beta-tin by PBEsol -> lowest q = 0 optical phonon frequency ν_opt (minus sign if imaginary) 43.79 cm-1
tetragonal scandium gallium nitride (ScGaN2) (P4/mmm, #123) by LDA -> bulk modulus 224 GPa
beta-magnesium orthosilicate, +0.5% [001] uniaxial strain by PET-OMAD-S (machine-learned potential) -> energy difference ΔE with respect to the unstrained lattice 0.171 meV/atom, uniaxial tensile stress (negative in compression) 1.104 GPa
orthorhombic nickel diantimonide (Pnnm, #58) by PBEsol -> density of states N(E) averaged over approximately E_F ± 0.2 eV 0.410 states/eV per atom
cubic Fe-Co compound Fe5Co3 (Im-3m, #229) by LDA -> net spin moment 2.31 μB/atom
monoclinic Bi1 Sb4 Tl5 (Cm, #8), same cell size and shape as In5Sb4Bi by PBEsol -> average nearest-neighbor distance 2.831 Å, average of the 4 shortest interatomic distances from the Tl site 2.843 Å
hcp Sc (P63/mmc) by MACE-MPA-0 (machine-learned potential) -> V/N 24.3 Å³/atom [lab value: volume = 24.97 Å³/atom (diffraction)]
cubic palladium diselenide, (110) biaxial strain, ε = +1.5% by r2SCAN -> V/N 20.5 Å³/atom [lab value: unstrained PdSe2 (Pbca): volume = 21.20 Å³/atom (diffraction)]
orthorhombic Fe-Pd-Ni compound Fe2PdNi9 (Cmmm, #65) by PBEsol -> V/N 10.9 Å³/atom
monoclinic zirconium titanium platinum silicide (ZrTi6PtSi8) (Pm, #6), +2.25% [001] uniaxial strain by rSCAN -> density of states N(E) averaged over approximately E_F ± 0.4 eV 0.484 states/eV per atom
HfSi5C4Ge2 (Pmm2), +1.6% biaxial strain in the (100) plane by PBE -> lattice parameter along the a axis 3.348 Å, unit-cell edge length b 3.447 Å, cell length c 15.35 Å, calculated density 4.801 g/cc, average nearest-neighbor distance 2.073 Å, smallest first-neighbour distance of germanium 2.322 Å
tetragonal magnesium zinc chloride (MgZnCl4) (P-4m2, #115), +1% [110] uniaxial strain by r2SCAN+D3(BJ) -> electron effective mass m* 0.45 m_0
Ge2Sb2SeTe4 (Cm) by PBEsol -> V/N 29.1 Å³/atom
hexagonal diamond Si (P63/mmc) by PBEsol -> V/N 20.0 Å³/atom [lab value: Si (Fd-3m): volume = 20.02 Å³/atom (298 K, diffraction)]
trigonal Al2 B1 P4 Sc1 (P3m1, #156) by PBE -> formation enthalpy -0.39 eV/atom
hexagonal I2 P2 Sb1 Ta1 (P-6m2, #187), pressurized to 2 GPa by LDA -> V/N 24.8 Å³/atom
monoclinic Ge1 In2 O7 Si1 (Cm, #8), (100) biaxial strain, ε = +1.5% by GW (G₀W₀@PBE) -> calculated minimum vertical band gap 3.831 eV
tetragonal O2 Pb1 Se1 Ti1 (P4mm, #99) by PBEsol -> hole effective mass m_h* harmonically averaged over directions 0.534 m_0, G_Hill 35.93 GPa, polycrystalline Young's modulus (Hill) 96.27 GPa, C11 188.9 GPa, C12 86.57 GPa
Ga6PAs5 (P3m1) by PBEsol -> hole effective mass m_h* harmonically averaged over directions 0.110 m_0
Sr2TiSnO6 (I4/m), at 2 GPa by GLLB-SC -> calculated bandgap 5.12 eV
tetragonal lutetium tantalate (I-4m2, #119) by r2SCAN (remark: doubtful: it includes the strain energy of another functional's geometry) -> formation enthalpy -3.44 eV/atom
SrCu2As2 (P-3m1) by PBEsol -> density of states N(E) averaged over approximately E_F ± 0.2 eV 0.660 states/eV per atom
monoclinic strontium manganese niobium oxide (Sr6MnNb2O12) (C2/m, #12) by PBE+U -> V/N 15.2 Å³/atom
6H-silicon carbide (P63mc, #186), (0001) biaxial strain, ε = +2% by PBEsol -> lattice parameter along the a axis 3.142 Å, cell length c 15.05 Å, calculated density 3.104 g/cc, average nearest-neighbor distance 1.895 Å, smallest first-neighbour distance of carbon 1.893 Å, longest C–neighbour distance in the first coordination sphere 1.917 Å [lab value: unstrained SiC (α (6H), P63mc): density = 3.2 g/cm³; unstrained SiC (α, hexagonal, P63mc): a = 3.073, c = 15.08 Å]
cubic indium nitride (F-43m, #216), (111) biaxial strain, ε = +2% by PBE (remark: without LO-TO splitting) -> top zone-centre optical mode 426 cm-1 [lab value: InN (F-43m): highest zone-centre phonon = 457 cm⁻¹ (film, Raman scattering)]
rhombohedral lithium tantalum niobium oxide (Li2TaNbO6) (R-3, #148), +1% [11-20] uniaxial strain by PBEsol -> V/N 10.6 Å³/atom
orthorhombic Al2 As1 Ga1 P2 (Imm2, #44) by CHGNet 0.3.0+D3(BJ) (machine-learned potential) -> lowest q = 0 optical phonon frequency ν_opt (minus sign if imaginary) 83.54 cm-1
cubic vanadium dihydride (Fm-3m, #225), same cell size and shape as TiH2 by PBEsol -> average Fermi velocity 3.010 10⁵ m/s, G_Hill 75.88 GPa, polycrystalline Young's modulus (Hill) 181.5 GPa, C11 203.0 GPa, C12 47.72 GPa, C44 74.73 GPa
cinnabar-phase mercury selenide by PBEsol -> formation enthalpy -0.11 eV/atom [lab value: HgSe (F-43m): formation enthalpy = -59.5 kJ/mol (298 K)]
tetragonal Ir-Al compound IrAl2 (P4/mmm, #123), +0.5% [110] uniaxial strain by PBEsol -> lattice parameter along the a axis 4.262 Å, cell length c 2.795 Å, calculated density 8.051 g/cc, average nearest-neighbor distance 2.548 Å, smallest first-neighbour distance of aluminum 2.548 Å, longest Al–neighbour distance in the first coordination sphere 3.026 Å
tetragonal strontium lead titanium oxide (Sr2PbTiO6) (P4mm, #99), +1% [100] uniaxial strain by PET-MAD-S 1.6 (machine-learned potential) -> V/N 13.9 Å³/atom
PdSi (Pm-3m) by PET-OMAD-S (machine-learned potential) -> formation enthalpy -0.35 eV/atom [lab value: PdSi (Pnma): formation enthalpy = -57.7 kJ/mol (298 K)]